Computed values

Q: What does PBE+D3(BJ) give for chalcopyrite ZnSnP2 (I-42d) (+3% uniaxial strain along [001])?
A: The volume is 23 Å³ per atom.

Q: What does PBEsol give for Nb4WSi (P4/mcc)?
A: The volume is 17 Å³ per atom.

Task: estimate the PBEsol result for Hf3Nb2N5 (R-3m) (+1% [1-100] uniaxial strain).
Answer: volume 11 Å³ per atom

Task: estimate the PET-OMat-S (machine-learned potential) result for ordered MgS0.5Se0.5 (P3m1).
Answer: volume 25 Å³ per atom

Task: estimate the PET-OMat-S (machine-learned potential) result for Ta2As3P (Cm) (+2% uniaxial strain along [001]).
Answer: volume 18 Å³ per atom

Task: estimate the SevenNet-0 (machine-learned potential) result for AuSn2Sb2 (Aea2) ((001) biaxial strain, ε = +2%).
Answer: volume 27 Å³ per atom

Q: What does PET-OMAD-S (machine-learned potential) give for ordered Ga0.5Al0.5N (P3m1) ((0001) biaxial strain, ε = +3%)?
A: The volume is 11 Å³ per atom.

Q: What does PBE give for ordered Hf0.5Zr0.5O2 (I41md)?
A: The volume is 13 Å³ per atom.

Q: What does PET-MAD-S 1.6 (machine-learned potential) give for TaSi2C3 (P3m1) (-1.6% biaxial strain in the (0001) plane)?
A: The volume is 11 Å³ per atom.

Q: What does PBEsol give for Ti2Nb2VN5 (I4mm) ((100) biaxial strain, ε = -2%)?
A: The volume is 9 Å³ per atom.

Task: estimate the PET-OMat-S (machine-learned potential) result for Pb3HfNb2O9 (Cmmm) ((001) biaxial strain, ε = +1%).
Answer: volume 14 Å³ per atom

Task: estimate the LDA result for ordered GaP0.5Sb0.5 (R3m) ((0001) biaxial strain, ε = -2%).
Answer: volume 23 Å³ per atom

Q: What does PET-MAD-S 1.6 (machine-learned potential) give for ordered Ge1.5Si1.5N4 (Imm2) ((001) biaxial strain, ε = -1.5%)?
A: The volume is 9 Å³ per atom.

Task: estimate the PET-OMat-S+D3(BJ) (machine-learned potential) result for Sc2O3 (R3m) (+0.5% [1-100] uniaxial strain).
Answer: volume 12 Å³ per atom
Measurements on unstrained Sc2O3 (Ia-3) find a volume of 11.96 Å³/atom (diffraction).

Q: What does PBE give for Ga6Al2NP7 (Pm) ((100) biaxial strain, ε = -0.8%)?
A: The volume is 19 Å³ per atom.

Task: estimate the PET-OMat-S+D3(BJ) (machine-learned potential) result for Hg3SO6 (P3121) ((0001) biaxial strain, ε = +2.4%).
Answer: volume 15 Å³ per atom
Experiment gives unstrained Hg3SO6 (P31) a volume of 14.37 Å³/atom (diffraction).

Q: What does PET-MAD-S 1.6 (machine-learned potential) give for CuAlNBr (I212121)?
A: The volume is 16 Å³ per atom.

Task: estimate the PBE+D3(BJ) result for ordered PtSe1.5Te0.5 (P-3m1).
Answer: volume 21 Å³ per atom

Q: What does rigid-ion Morse (force field) give for Sn2SiGeO8 (Pmmm) ((001) biaxial strain, ε = -0.5%)?
A: The volume is 10 Å³ per atom.

Q: What does r2SCAN give for CoAs (P63mc) (remark: doubtful)?
A: The volume is 15 Å³ per atom.
Experimentally, CoAs (Cmcm) has a volume of 13.43 Å³/atom (diffraction).

Task: estimate the PBE result for ZrH2 (I41/amd).
Answer: volume 12 Å³ per atom
As measured, ZrH2 (I4/mmm) has a volume of 9.13 Å³/atom (diffraction).

Task: estimate the MACE-MPA-0 (machine-learned potential) result for Ga2AlBN4 (P3m1).
Answer: volume 10 Å³ per atom

Task: estimate the PBEsol result for SnWO5 (Pmn21) (-2.4% [001] uniaxial strain).
Answer: volume 14 Å³ per atom

Task: estimate the PBE result for Pt3S4 (Fd-3m).
Answer: volume 18 Å³ per atom